At the WC level, hexagonal SnTi6Sb in P-6m2, no. 187 (P = 7.5 GPa) shows a density of states N(E) averaged over approximately E_F ± 0.2 eV of 1.163 states/eV per atom.

According to HSE03, α-quartz SiO2 in P3_121, no. 152 ((11-20) biaxial strain, ε = +2%) has a computed minimum vertical band gap of 7.368 eV. In the lab, unstrained SiO2 (P42/mnm) shows an optical gap of 8.75 eV (single crystal, 290 K, optical absorption threshold).

At the SevenNet-l3i5 (machine-learned potential) level, trigonal Al10WTa in P312, no. 149 (+2.4% [11-20] uniaxial strain, lateral dimensions fixed) shows an E(ε) − E(0) of 4.564 meV atom⁻¹ and a σ_uniaxial (tensile > 0) of 3.699 GPa.

According to PET-MAD-S 1.6 (machine-learned potential), GaAlNAs in P3m1 has a ΔE_f of -0.5 eV per atom.

At the rev-vdW-DF2 level, trigonal WPbS2Te2 in P3m1, no. 156 shows a ΔE_f of -0.3 eV per atom.

According to DFT (r2SCAN), Cu2Al3 in P-3m1 (+0.8% biaxial strain in the (0001) plane) has a density of states N(E) averaged over approximately E_F ± 0.2 eV of 0.217 states/eV per atom, an E(ε) − E(0) of 1.687 meV atom⁻¹ and an average of the two in-plane principal stresses (tension taken as positive) of 2.244 GPa.

According to PET-OMat-S (machine-learned potential), tetragonal Zn3Pb3S2Se4 in P4mm, no. 99 has a ΔE_f of -0.4 eV per atom.

According to DFT (PBE), tetragonal NiCoMo in I4mm, no. 107 has a volume of 12 Å3/atom.

According to GW (G₀W₀@PBE), hexagonal ordered W0.5Mo0.5Se2 in P-6m2, no. 187 ((0001) biaxial strain, ε = +1%) has a computed E_gap of 1.2 eV. Experiment gives W0.5Mo0.5Se2 (monolayer, P63/mmc) an optical gap of 1.65 eV (monolayer, 12 K, photoluminescence).

According to DFT (r2SCAN), TaVNb2O10 in Cm has a volume of 13 Å3/atom.

At the DFT (r2SCAN) level, orthorhombic NbGaPb2O6 in Amm2, no. 38 shows a hole effective mass (harmonic mean over directions) of 0.567 m0.

At the PET-MAD-S 1.6 (machine-learned potential) level, LiPdGa2 in Fm-3m (+2.4% biaxial strain in the (001) plane) shows a lowest Γ-point phonon frequency excluding acoustic modes (imaginary reported as negative) of 134.0 cm-1.

According to PBE+U, tetragonal FeRb3F5 in P4/mbm, no. 127 has a computed band gap on the k-point mesh, which may exceed the true gap (0 if below 0.1 eV) of 3.79 eV.

According to PBE+D3(BJ), monoclinic ordered Hf0.5Zr0.5Se2 in C2/m, no. 12 has an a-axis lattice constant of 13.73 angstrom, a unit-cell edge length b of 3.732 angstrom, a cell parameter along the c axis of 6.451 angstrom, a density ρ of 6.665 g cm⁻³, a mean distance to the closest neighbouring atom of 2.671 angstrom and a conventional-cell β of 118.0 degrees.

According to DFT (PBEsol), rock-salt VC (P = 15 GPa) has a volume of 8 Å3/atom. Experiment gives VC (Fm-3m) at ambient pressure a volume of 9.14 Å³/atom (diffraction).

At the SevenNet-0+D3(BJ) (machine-learned potential) level, rhombohedral InSb3Se2Te4 in R3m, no. 160 (remark: without LO-TO splitting) shows a maximum zone-center phonon frequency (no LO-TO splitting) of 174 cm-1.

At the HSE06@PBE level, rhombohedral ordered AlP0.5As0.5 in R3m, no. 160 (+1% [0001] uniaxial strain, lateral dimensions fixed) shows a computed minimum vertical band gap of 2.998 eV.

According to PET-OMat-S (machine-learned potential), rhombohedral In2NAs in R3m, no. 160 ((0001) biaxial strain, ε = -1%) has a volume of 22 Å3/atom.

According to LDA (VWN)+SOC, FeAl2 in I4/mmm (on the lattice of RuAl2) (remark: doubtful) has a density of states N(E) averaged over approximately E_F ± 0.2 eV of 0.243 states/eV per atom.

At the rev-vdW-DF2 level, 1T-NiTe2 shows an a-axis lattice constant of 3.864 angstrom, a cell parameter along the c axis of 5.255 angstrom, a density ρ of 7.671 g cm⁻³ and a mean distance to the closest neighbouring atom of 2.591 angstrom. Experiment gives NiTe2 (P-3m1) a = 3.869, c = 5.308 Å (melonite, cadmium iodide type) and a density of 7.52 g/cm³ (CdI2 type, X-ray density, second preparation, X-ray powder diffraction).

According to GFN1-xTB (tight binding), monoclinic HfTi5CN5 in Cm, no. 8 (uniaxial [100] strain of +0.5%) has a volume of 9 Å3/atom.

At the DFT (PBE) level, SnSiO4 in P2 (+1% biaxial strain in the (001) plane) shows an E(ε) − E(0) of 0.224 meV atom⁻¹ and an average of the two in-plane principal stresses (tension taken as positive) of 0.492 GPa.

At the DFT (LDA) level, Ruddlesden-Popper TiSr2O4 in I4/mmm, no. 139 shows a density ρ of 5.217 g cm⁻³, a mean distance to the closest neighbouring atom of 2.080 angstrom, an a-axis lattice constant of 3.839 angstrom, a cell parameter along the c axis of 12.40 angstrom and a Sr-site bond length averaged over the 9 nearest neighbours of 2.649 angstrom. Measurements on it find a density of 4.7 g/cm³ and a = 3.885, c = 12.59 Å (powder diffraction).

According to GW (G₀W₀@PBE), InGaPAs in P3m1 (-3% uniaxial strain along [0001], other dimensions held) has a computed E_gap of 0.7 eV.